Calculated properties

According to r²SCAN, NiCu2Na4F10 (P21, No. 4) has a net spin moment of 0.00 μ_B/atom.

According to HSE06+D3, BTe2O4F3 (Pc, No. 7) has a formation energy of -1.80 eV/atom.

At the r2SCAN+U level, NiCu3O6 (P21/m, No. 11) (remark: the magnetic order is undecided) shows a net spin moment of 0.00 μ_B/atom.

According to PBEsol, 4H hexagonal perovskite RhBaO3 has a formation energy of -1.72 eV/atom.

According to r2SCAN+U, MgMnScO4 (P43) has a D_calc of 3.96 g/cm^3 and a signed distance to the hull of all other phases (positive above) of 39 meV atom⁻¹.

According to r2SCAN with spin-orbit coupling, MoFrO3F (P4bm, No. 100) has a proportion of Rashba-type spin texture at the CB edge calculated with r²SCAN of 0.00 % and a r2SCAN VBM valley splitting of 0.000 meV.

According to r²SCAN, RhRa2O5 (Pnma, No. 62) has a highest magnetic moment on any atom of 1.13 μ_B, a magnetisation μ_0M of 0.00 T and an energy of the lowest non-ferromagnetic order relative to the ferromagnetic state of -24 meV per magnetic atom.

At the r2SCAN+rVV10 level, Sn2InSb (I-42d, No. 122) shows a rigidity modulus of 21 GPa and a Young's modulus E of 54 GPa.

According to r²SCAN, Y6B (R-3m, No. 166) has a D_calc of 4.52 g/cm^3, a signed distance to the hull of all other phases (positive above) of 45 meV atom⁻¹, a cohesive energy per atom of 4.51 eV/atom and a N(E_F) of 0.70 per eV per atom.

According to r²SCAN, Mn4CrC3 (Cmcm, No. 63) has a volume of 9.9 Å3/atom.

According to r²SCAN, FeW2B6 (P63/mmc, No. 194) has a formation energy of -0.24 eV/atom.

According to r2SCAN+U, KCo(HCO2)3 (C2/c) has an energy lowering from the most stable collinear to a spiral spin structure of 0.0 meV per magnetic atom, a deviation from collinearity of the nearest mutually rotated spins in the spin spiral of 0.00 ° and a twist rate of the spin spiral of 0 ° per nm.

At the r²SCAN level, Be6SiC4 (P-4m2, No. 115) shows a rigidity modulus of 233 GPa and a Young's modulus E of 510 GPa.

According to r²SCAN, CoU (Fd-3m, No. 227) has a volume of 14.8 Å3/atom. In the lab, CoU (I213) shows a volume of 16.05 Å³/atom (diffraction).

At the r²SCAN level, CuTiSr (I4/mmm, No. 139) shows a D_calc of 4.05 g/cm^3, a signed distance to the hull of all other phases (positive above) of 80 meV atom⁻¹, a cohesive energy per atom of 3.47 eV/atom and a N(E_F) of 0.80 per eV per atom.

At the r2SCAN+U+rVV10 level, CrC3O6 (Cmcm, No. 63) shows a formation energy of -1.30 eV/atom.